Simulation summary

With SevenNet-l3i5+D3(BJ) (machine-learned potential), we obtain for In4GaYN6 in P3 a single-crystal elastic constant C44 of 46.54 GPa, a polycrystalline Poisson's ratio ν (Hill average) of 0.342, a polycrystalline P-wave velocity of 5.566 km s⁻¹, a shear sound speed (polycrystalline) of 2.728 km s⁻¹ and a θD^el of 367.6 K.
Calculations on Mg4SnSe5 in R-3m with MACE-MPA-0 (machine-learned potential) yield an atomic volume of 22.3 Å³/atom.
With PBEsol+D3(BJ), we obtain for MgZnO2 in P3m1 a calculated minimum vertical band gap of 1.702 eV. Experimentally, MgZnO2 (alloy, P63mc) has a band gap of 4.5 eV (film).
Calculations on kesterite Cu2ZnSnS4 (-3.6% uniaxial deformation along [110]) with MACE-MPA-0+D3(BJ) (machine-learned potential) yield an atomic volume of 19.3 Å³/atom. Experimentally, unstrained Cu2ZnSnS4 (I-4) has a volume of 20.02 Å³/atom (293 K, diffraction).
With vdW-DF3-opt1, we obtain for SnGeSeTe in R3m (+2% uniaxial deformation along [0001]) a calculated electronic band gap of 0.16 eV.
With DFT (PBEsol), we obtain for La6In2C in Fm-3m (1.5 GPa) an electronic density of states near the Fermi level (within about 0.2 eV) of 0.929 states/eV per atom.
With MS-B86bl, we obtain for TbPdC2 in Amm2 (constrained to the TbNiC2 lattice) an electronic density of states near the Fermi level (within about 0.2 eV) of 0.786 states/eV per atom, a mean magnitude of the group velocity on the Fermi surface of 1.508 10⁵ m/s, a spin polarization P close to the Fermi level of -73.14 % and a largest local magnetic moment (spin contribution) of 5.739 μB.
With DFT (PBEsol), we obtain for Hf5C4O in Immm a lowest optical phonon frequency at Γ (imaginary shown as negative) of 104.2 cm⁻¹.